DFT results

| compound | symmetry | system | functional | remark | result | measured |
|---|---|---|---|---|---|---|
| PdNiGe2 | Pmn2_1, no. 31 | (010)-plane biaxial strain: -0.8% | optB86b-vdW | - | volume per atom 15.0 Å3/atom | - |
| zirconium silicate (ZrSiO4) | C2, no. 5 | - | DFT-PBE | - | mass per unit volume 2.140 g cm⁻³; mean NN distance 1.712 angstrom; a-axis lattice constant 5.875 angstrom; unit cell dimension b 10.18 angstrom; unit-cell parameter c 9.517 angstrom; lattice angle β of the conventional cell 90.00 ° | ZrSiO4 (zircon (high), I41/amd): density 4.68 g/cm³ |
| SnGeSi6 | Amm2 | +1.6% uniaxial strain along [010], other dimensions held | DFT-r2SCAN | - | calculated Eg 0.22 eV | - |
| IrNi3Ge2Si2 | Pm, no. 6 | (001)-plane biaxial strain: +3% | DFT-PBE | - | a-axis lattice constant 5.507 angstrom; unit cell dimension b 3.543 angstrom; unit-cell parameter c 5.735 angstrom; mass per unit volume 8.456 g cm⁻³; mean NN distance 2.363 angstrom; minimum first-shell coordination distance d_min of Si 2.313 angstrom | - |
| Ti2NbVSi8 | Pmm2, no. 25 | - | revTPSS | doubtful: it includes the strain energy of another functional's geometry | heat of formation -0.59 eV atom⁻¹ | - |
| MoSSe | P-6m2, no. 187 | at a pressure of 1 GPa | PET-OMAD-S+D3(BJ) (machine-learned potential) | - | frequency of the lowest Γ-point optical mode (negative values denote imaginary frequencies) 39.54 cm^-1 | - |
| In3Ga2AsSb4 | R3m | - | DFT-PBE | - | heat of formation -0.15 eV atom⁻¹ | - |
| TiVGe2Si2 | F222 | +1.6% uniaxial strain along [100], other dimensions held | DFT-PBE | - | density of states within about 0.2 eV of the Fermi energy 0.380 states/eV per atom; total energy per atom referenced to zero strain 3.244 meV per atom; uniaxial stress (tension positive) 4.357 GPa | - |
| SrLaFeTiO6 | F-43m, no. 216 | +1.5% strain along the [111] axis, no transverse cell relaxation | DFT-PBEsol | - | density of states within about 0.2 eV of the Fermi energy 0.398 states/eV per atom; degree of spin polarisation around EF -99.97 %; largest atomic spin magnetic moment 0.936 μ_B; total energy per atom referenced to zero strain 2.409 meV per atom; uniaxial stress (tension positive) 4.924 GPa | - |
| Nb3V2CN4 | Amm2, no. 38 | - | LDA (VWN) | - | density of states within about 0.2 eV of the Fermi energy 0.425 states/eV per atom | - |
| Mo6C5 | C2/m | - | DFT-PBEsol | - | volume per atom 11.0 Å3/atom | - |
| YScIn2N4 | P-1, no. 2 | - | mBJ | - | electron effective mass 0.21 m_0 | - |
| CoPdNi2Ge4 | Pm, no. 6 | - | SevenNet-0 (machine-learned potential) | - | heat of formation -0.33 eV atom⁻¹ | - |
| tetragonal dimanganese antimonide | - | (001)-plane biaxial strain: -2.4% | SevenNet-l3i5 (machine-learned potential) | - | total energy per atom referenced to zero strain 11.47 meV per atom; direction-averaged in-plane stress σip (positive for tension) -4.836 GPa | - |
| GeBiInS4 | R3m, no. 160 | - | DFT (LDA) | doubtful: the gap is so narrow that the bands may be inverted | electron effective mass 0.29 m_0 | - |
| Sc3AlN4 | C2/m, no. 12 | - | PET-OMat-S (machine-learned potential) | - | volume per atom 10.8 Å3/atom | - |
| Pt3Ni4 | C2/m, no. 12 | ferromagnetic configuration | DFT-PBE | - | volume per atom 13.2 Å3/atom | - |
| Pb2Zn2S3Se | P3m1 | - | DFT-r2SCAN | - | heat of formation -0.65 eV atom⁻¹ | - |
| MgZn2O3 | P3m1, no. 156 | (0001)-plane biaxial strain: -1% | DFT-PBEsol | without LO-TO splitting | highest-frequency Γ mode without LO–TO splitting 631 cm^-1 | - |
| silica (SiO2) | P6_422, no. 181 | biaxially strained by +1.6% in the (0001) plane, cell otherwise fixed | DFT-PBEsol | - | frequency of the lowest Γ-point optical mode (negative values denote imaginary frequencies) 57.11 cm^-1 | - |
| Ga2BP3 | Imm2, no. 44 | (001)-plane biaxial strain: +3% | PBEsol+D3(BJ) | - | calculated lowest direct bandgap 1.044 eV | - |
| KFe2As2 | I4/mmm, no. 139 | uniaxial [100] strain of -0.5% | DFT-r2SCAN | - | total magnetic moment per atom 0.47 Bohr magnetons per atom | - |
| zirconium titanate (ZrTiO4) | I-4m2, no. 119 | - | DFT-PBEsol | - | calculated lowest direct bandgap 2.517 eV | ZrTiO4 (alloy, Pbcn): band gap 3.65 eV (diffuse reflectance at room temperature) |
| HfVSiGe | Pmm2, no. 25 | at a pressure of 10 GPa | DFT-PBEsol | - | calculated Eg 0.00 eV | - |